Crystal	Symmetry	System	Method	Remark	Result	measured
tetragonal Cs$_{2}$MgH$_{4}$	I4/mmm	-	r2SCAN	-	optical dielectric constant calculated with r2SCAN 3.45	-
orthorhombic Pt$_{3}$GeSi$_{5}$	Imm2	-	r2SCAN	-	E$_{form}$ -0.39 eV per atom	-
Au3NbTe4	P-43m	temperature: 300	r2SCAN	-	largest principal value of the r2SCAN BTE lattice thermal conductivity tensor at 300 K 2.54 W/(m·K); isotopically pure average lattice thermal conductivity at 300 K (r2SCAN, BTE) 2.54 W/(m·K); r2SCAN BTE 4ph share of heat-carrying phonon scattering at T = 300 K 17 %; r2SCAN BTE mean free path Λ$_{50}$ at 50% thermal conductivity accumulation at 300 K 152.5 nm; κ$_{ph}$,a (300 K, r2SCAN BTE) 2.54 W/(m·K); κ$_{lat}$,b (300 K, BTE, r2SCAN) 2.54 W/(m·K)	-
hexagonal CaRh$_{6}$Sb$_{4}$	P$\bar{6}$m2	-	r2SCAN	-	magnetization M 0.00 μ_B/atom	-
Hf3Mo3Ge2As	P-62m	-	r2SCAN	-	volumetric mass density 11.34 g/cc; cohesive energy (E$_{coh}$) 5.75 eV per atom; density of states at the Fermi energy 0.875 per eV per atom	-
monoclinic sodium tellurate(IV)	P2$_{1}$/c	-	r2SCAN+rVV10	-	volume 14.0 Å3/atom	volume 14.67 Å³/atom (diffraction)
orthorhombic TcP$_{2}$	Pnnm	-	r2SCAN	-	E$_{form}$ -0.45 eV per atom	-
rhombohedral lithium trifluoroberyllate	R3c	-	r2SCAN+rVV10	-	low-frequency dielectric constant 3.2	-
Ge3(BO3)N3	P63/m	-	r2SCAN	-	computed electronic band gap 3.52 eV	-
Y3GaC	Pm-3m	-	r2SCAN	-	volumetric mass density 5.06 g/cc; energy above the convex hull of competing phases 8 meV atom⁻¹; cohesive energy (E$_{coh}$) 5.17 eV per atom; density of states at the Fermi energy 0.07 per eV per atom	-
tetragonal CeThRh$_{2}$Sb$_{2}$	P$\bar{4}$m2	temperature: 300	Boltzmann equation in PBEsol	-	orientation-averaged κ$_{lat}$ at T = 300 K from PBEsol 2.30 W/(m·K)	-
antifluorite dirubidium oxide	-	-	r2SCAN	-	electron density-of-states effective mass 0.37 mₑ; m*$_{e}$ along the lightest axis 0.37 mₑ; effective electron mass m$_{n}$* in the direction of largest mass 0.37 mₑ; CB to CB+1 separation ΔE at the CBM k-point 3.16 eV; hole density-of-states effective mass 15.10 mₑ; effective hole mass m$_{h}$* along the direction of smallest mass 4.31 mₑ	-
triclinic calcium monoaluminate	P$\bar{1}$	-	a learned potential, harmonic, on a structure that the potential relaxed and DFT didn't	-	lowest Γ-point optical phonon frequency from a machine-learned potential (negative if imaginary) 68 cm⁻¹; highest Γ-point phonon frequency without LO-TO splitting (machine-learning potential) 959 cm⁻¹; MLIP-predicted frequency of the softest cell-doubling mode (negative for an unstable mode) 52 cm⁻¹; imaginary soft-mode frequency from an ML potential (most negative value, 0 if none) 0 cm⁻¹; highest phonon wavenumber calculated with a machine-learning force field 1003 cm⁻¹; ⟨ω$_{ph}$⟩ (ML potential) 447 cm⁻¹	-
trigonal sodium antimony hexafluoride	P312	-	r2SCAN	-	volume 14.6 Å3/atom	NaSbF6 (Fm-3m): volume 17.13 Å³/atom (diffraction)
LaSeCl	Pnma	-	r2SCAN+rVV10	-	E$_{form}$ -2.52 eV per atom	-
double perovskite AgBr6Cs2Tl	-	-	optB86b-vdW	-	computed electronic band gap 0.00 eV	band gap 0.95 eV (double perovskite, direct, parity-forbidden transition)
trigonal Na$_{2}$Sr$_{2}$N	P$\bar{3}$m1	wavelength: 633, thickness: 10	r2SCAN+rVV10, from the optical spectrum	-	ω$_{p}$,intra 3.85 eV	-
hexagonal BaPb$_{2}$Cl$_{6}$	P$\bar{6}$2m	-	vdW-DF-cx	-	volumetric mass density 5.39 g/cc	-
hexagonal Rb$_{6}$HgSe$_{4}$	P6$_{3}$mc	-	r2SCAN+rVV10	-	low-frequency dielectric constant 7.5	-
monoclinic ZrICl	C2/m	-	r2SCAN+rVV10	-	volume 27.0 Å3/atom	-
Li6Zn2O5	C2/m	-	r2SCAN+rVV10	-	volumetric mass density 3.37 g/cc; energy above the convex hull of competing phases 46 meV atom⁻¹; cohesive energy (E$_{coh}$) 3.98 eV per atom	-
monoclinic antimony telluride iodide	C2/m	-	an independent-particle absorption spectrum (r2SCAN+rVV10, shifted to HSE06's gap)	-	theoretical maximum solar cell efficiency for a film 100 nm thick 15.0 %; optical birefringence at 589 nm 1.542; n at 589 nm 4.48; computed absorption onset offset E$_{onset}$ − E$_{g}$ 0.47 eV	-
cubic SrY$_{3}$Pd$_{4}$	Im$\bar{3}$m	wavelength: 633, thickness: 10	PBEsol, for the best-conducting or the mean polarisation	above a zero of ε1 at 2.83 eV that is too damped to count	first plasmon energy E$_{p}$ (best-conducting or mean polarisation) 10.53 eV	-
Ir2GeSi	Pmc21	-	r2SCAN	-	E$_{form}$ -0.51 eV per atom	-
hexagonal HfNbN$_{2}$	P6$_{3}$/mmc	-	r2SCAN	-	volume 11.2 Å3/atom	-
tetragonal Li$_{2}$RuSi	P4$_{2}$/mmc	-	r2SCAN	-	E$_{form}$ -0.34 eV per atom	-
LiLaO(OH)2	P21/m	-	HSE06	-	computed smallest direct gap 4.28 eV; volumetric mass density 3.07 g/cc; energy above the convex hull of competing phases 30 meV atom⁻¹	-
Ni2GeO4	Fd-3m	-	r2SCAN+U	-	largest atomic magnetic moment 1.70 μB; spontaneous magnetization 0.00 T; magnetic energy difference ΔE = E$_{other}$ − E$_{FM}$ (lowest-energy other order) -3 meV per magnetic atom	ordered moment 2.2 μB (spinel, for Ni, neutron diffraction)
K2Se3	Cmc21	-	PBEsol, static, by perturbation theory	-	static powder SHG coefficient 546.22 pm/V; maximum co-polarised NLO coefficient d in the static limit 931.75 pm/V	-
tetragonal LaRu$_{2}$GeAs	I4mm	-	r2SCAN	-	volumetric mass density 8.66 g/cc; energy above the convex hull of competing phases 15 meV atom⁻¹; cohesive energy (E$_{coh}$) 5.48 eV per atom; density of states at the Fermi energy 0.46 per eV per atom	-
hexagonal ThPtP	P$\bar{6}$m2	-	r2SCAN, from the optical spectrum	-	ω$_{p}$,intra 3.57 eV	-
tetragonal lithium tetrachlorogallate	I$\bar{4}$	gap: G0W0	the Bethe-Salpeter equation (on r2SCAN's bands, from G0W0's gap)	-	computed energy of the lowest optically active exciton (with E$_{g}$ from G0W0) 6.20 eV	-